DFT results

At the r2SCAN meta-GGA level, a (010)-oriented surface of NbNpO4 [C2/c] shows a semilocal EA of 3.30 eV and a semilocal ionization energy of 4.06 eV. According to GGA-PBEsol, NiMgHo [P-62m] has a shear modulus G of 21 GPa and a Young modulus of 57 GPa. According to r2SCAN+U, Mo8HgCa7Ba8F56 [P1] has a computed bandgap energy of 2.51 eV. At the r2SCANh level, Hf7CrSr8N16 [C2/m] shows a largest site-resolved magnetic moment of 2.30 μ_B and a net magnetization of 0.05 T. According to GGA-PBEsol, Hf5N2 [C2/c] has a compression modulus of 175 GPa. At the r2SCAN meta-GGA level, Cu2ErGe2 [I4/mmm] shows a mass per unit volume of 8.91 g/cm³, a formation energy ΔE_cp relative to the most competing phases of -22 meV/atom and a DOS at the Fermi level of 0.20 per eV per atom. According to HSE06 hybrid DFT, ZrGe2 [Cmcm] has a formation energy of -0.67 eV/atom. According to r2SCAN+rVV10, Sn3CrGe8Te12 [Cm] has a mass per unit volume of 6.17 g/cm³, a formation energy ΔE_cp relative to the most competing phases of 81 meV/atom, an E_coh per atom of 3.28 eV/atom and a DOS at the Fermi level of 0.07 per eV per atom. According to r2SCAN meta-GGA, ScZr8Nb7C16 [P-1] has a net spin moment of 0.00 μB/atom. According to r2SCAN meta-GGA, a (011)-oriented surface of CuIr2Tm2 [Immm] has an E_vac − E_F of 4.09 eV. According to r2SCAN meta-GGA, Al12Li [I4/mmm] has a formation energy of 0.07 eV/atom. According to r2SCAN+rVV10, a (105)-oriented surface of Nb2Ti3 [I4/mmm] has an E_vac − E_F of 4.39 eV. At the HSE06 hybrid DFT level, Al2Ba3N4 [Pnna] shows a computed smallest direct gap of 2.69 eV and a bandgap calculated with spin–orbit coupling (SOC) of 2.60 eV. At the HSEsol level, foordite Nb2SnO6 shows a volume of 12.6 A^3/atom. Measurements on it find a volume of 12.87 Å³/atom (diffraction). At the r2SCAN+rVV10 level, Sc3Se [Pnma] shows a largest site-resolved magnetic moment of 0.23 μ_B, a net magnetization of 0.00 T, an absolute spin polarisation at the Fermi level of 0.00 % and an E(lowest non-FM order) − E(FM) of -17 meV per magnetic atom. According to r2SCAN meta-GGA, HfSrSb2 [R-3m] has a shear modulus G of 34 GPa and a Young modulus of 86 GPa. At the r2SCAN meta-GGA level, Ti5HfN5 [C2/m] shows a compression modulus of 248 GPa. At the HSE06 hybrid DFT level, AuBa8Sb5 [I-4] shows a computed smallest direct gap of 1.29 eV. According to r2SCAN meta-GGA, CrPrGe3 [P63/mmc] (remark: 4f moments left out) has a largest site-resolved magnetic moment of 2.74 μ_B, a net magnetization of 0.00 T, an absolute spin polarisation at the Fermi level of 0.00 % and an E(lowest non-FM order) − E(FM) of -59 meV per magnetic atom. According to r2SCAN+rVV10, the (100) surface of AlSb15Br48 [Cm] has a surface energy of 0.19 J/m². According to HSE06 hybrid DFT, Ag2MgSiSe3S [Cm] has a computed bandgap energy of 1.91 eV. At the r2SCAN meta-GGA level, a (100)-oriented surface of CuBaSiTe3 [Pc] shows a surface energy of 0.32 J/m². At the r2SCAN meta-GGA level, B27-TiB shows a compression modulus of 216 GPa. At the r2SCAN meta-GGA level, a (010)-oriented surface of AuCa [Cmcm] shows a surface energy of 0.62 J/m². According to HSE06 hybrid DFT, KGeP [P63mc] has a computed bandgap energy of 1.38 eV. According to r2SCAN meta-GGA, the (0001) surface of LaLuO2 [R-3m] has an E_vac − E_F of 3.14 eV. According to HSE06 hybrid DFT, Rb2TeCl4 [I4/mmm] has a computed smallest direct gap of 3.18 eV and a bandgap calculated with spin–orbit coupling (SOC) of 3.09 eV. According to r2SCAN meta-GGA, Ti6CuN4 [Cmcm] has a shear modulus G of 135 GPa and a Young modulus of 338 GPa. At the r2SCAN+rVV10 level, AuZrGe2 [P4/mmm] shows a net spin moment of 0.00 μB/atom. According to r2SCAN meta-GGA, LaB6 [Pm-3m] has a volume of 10.2 A^3/atom. Experiment gives it a volume of 10.26 Å³/atom (diffraction). At the r2SCAN meta-GGA level, Co3Y2Si [R-3m] (no spin) shows a mass per unit volume of 7.05 g/cm³, an E_coh per atom of 4.77 eV/atom and a DOS at the Fermi level of 0.861 per eV per atom. At the HSE06 hybrid DFT level, HgMg2S3 [Cmc21] shows a computed smallest direct gap of 3.02 eV.